{"formula": "ilmenite-type ZnGeO3", "xc": "HSE06", "E_f [eV/atom]": -1.64}
{"formula": "Nb2CrMn", "sg": "Fm-3m", "xc": "PBEsol", "remark": "without LO-TO splitting", "highest-frequency Γ mode without LO–TO splitting [1/cm]": 270}
{"formula": "Li2SrCaSb2", "sg": "P-3m1", "xc": "r²SCAN", "effective mass of electrons [m0]": 0.40}
{"formula": "Pb3STe2", "sg": "P-3m1", "xc": "HISS", "computed bandgap [eV]": 1.09}
{"formula": "AuMnO2", "sg": "C2/m", "xc": "HSE06", "remark": "not the ground state", "atomic volume [Å³ per atom]": 12.7}
{"formula": "CsRbK2Au2Bi2", "sg": "Pm", "xc": "r2SCAN+D3(BJ)-ATM", "remark": "doubtful: it includes the strain energy of another functional's geometry", "E_f [eV/atom]": -0.51}
{"formula": "2H-WTe2", "case": "uniaxial strain ε = -1.6% along [0001]", "xc": "r2SCAN+rVV10", "atomic volume [Å³ per atom]": 25.3}
{"formula": "rock-salt InAs", "sg": "Fm-3m", "case": "(001) in-plane biaxial strain of +2%, no out-of-plane cell relaxation", "xc": "GFN1-xTB (tight binding)", "E_strain [meV/atom]": 13.43, "⟨σ_∥⟩ (tension positive) [GPa]": 5.068}
{"formula": "In4Al2AsBi5", "sg": "P3m1", "xc": "HSE06", "E_f [eV/atom]": -0.08}
{"formula": "CdLa2N2", "sg": "I4/mmm", "xc": "r²SCAN", "E_f [eV/atom]": -1.09}
{"formula": "Sn3GeSe8", "sg": "P2/m", "xc": "rVV10", "Sn–neighbour distance averaged over the 6 closest atoms [Å]": 2.775}
{"formula": "HfZrPtS6", "sg": "P3m1", "xc": "HSE12", "computed bandgap [eV]": 1.59}
{"formula": "Ni3N", "sg": "P6_322", "case": "ε_biax = +1.2% in the (10-10) plane", "xc": "PBEsol", "atomic volume [Å³ per atom]": 9.6}
{"formula": "Cs4Sr4P2BiAs", "sg": "I4mm", "xc": "LDA+SOC", "remark": "doubtful: it includes the strain energy of another functional's geometry", "E_f [eV/atom]": -0.77}
{"formula": "K2YBiS4", "sg": "P2/m", "xc": "PET-OMat-S (machine-learned potential)", "E_f [eV/atom]": -1.36}
{"formula": "Li3TaO4", "sg": "C2/m", "xc": "HISS", "computed bandgap [eV]": 5.19, "lab value": "Li3TaO4 (alloy, Fm-3m): band gap = 4.65 eV"}
{"formula": "YAg3Ge", "sg": "P4mm", "xc": "PBEsol", "E_f [eV/atom]": -0.26}
{"formula": "Be2Zn2Se3Te", "sg": "R3m", "xc": "HSE06", "E_f [eV/atom]": -0.73}
{"formula": "HfAuCu4", "sg": "F-43m", "case": "+1% biaxial strain in the (001) plane", "xc": "r²SCAN", "calculated density [g cm⁻³]": 12.65, "average nearest-neighbor distance [Å]": 2.568, "shortest Au–neighbor distance in the first coordination shell [Å]": 2.837, "longest Au–neighbour distance in the first coordination sphere [Å]": 2.994, "lattice strain Δd/d_0 of the (001) planes [%]": -0.899}
{"formula": "Au5Al3", "sg": "Cmmm", "xc": "WC", "computed bandgap [eV]": 0.00}
{"formula": "YCuOTe", "sg": "P4/nmm", "case": "in the unit cell of LaCuOTe", "xc": "WC", "computed bandgap [eV]": 1.08}
{"formula": "RbBrF6", "sg": "R-3m", "case": "ε_biax = +1.5% in the (10-10) plane", "xc": "PBEsol", "E_strain [meV/atom]": 0.579, "⟨σ_∥⟩ (tension positive) [GPa]": 0.355}
{"formula": "Na2MnSnBr6", "sg": "R3", "xc": "r²SCAN", "net spin moment [μB/atom]": 0.50}
{"formula": "ThOHCl", "sg": "R-3m", "xc": "HSE06+D3(BJ)", "elastic tensor component C13 [GPa]": 16.28, "elastic tensor component C33 [GPa]": 54.45, "elastic tensor component C44 [GPa]": 15.90, "polycrystalline Poisson's ratio ν (Hill average)": 0.235}